DFT results

We ran HSE06 on BiBO3 (space group P2_1/c) and found that its calculated direct gap Eg^dir is 4.41 eV.
We ran r2SCAN+rVV10 on Bi4GeTe7 (space group P-3m1) and found that its average volume per atom is 34 Å³ per atom.
We ran HSE06 on CsCa(N3)3·H2O (space group P-1) and found that its calculated direct gap Eg^dir is 5.41 eV.
We ran r2SCAN+rVV10 on Ca3N2 (space group R-3c) and found that its bulk elastic modulus is 79 GPa.
We ran r2SCAN+rVV10 on Ba2NdRuO6 (space group C2/m) and found that its formation energy per atom is -2.7 eV per atom.
As measured, ErTaO4 (P2/c) has a volume of 12.17 Å³/atom (diffraction). We ran r2SCAN on ErTaO4 (space group P2/c) and found that its average volume per atom is 12 Å³ per atom.
When YMnO3 (P63cm) is measured, the volume is 12.41 Å³/atom (293 K, diffraction). When hexagonal YMnO3 (space group P6_3cm) is calculated with a learned potential, at 300 K with vibrations, on a structure that the potential relaxed and DFT didn't, the MLIP atomic volume at room temperature with phonon contributions is 12.44 Å³ per atom.
In the lab, C6H5N3 (P21/m) shows a volume of 10.31 Å³/atom (120 K, diffraction). When C6H5N3 (space group P21/m) is calculated with r2SCAN, the average volume per atom is 11 Å³ per atom.